Benchmark for C8H10Cu2F4N4O2 (P21/c)

Volume: calculated: r2SCAN+rVV10 9.04 Å³/atom | experiment: 9.54 Å³/atom (293 K, diffraction)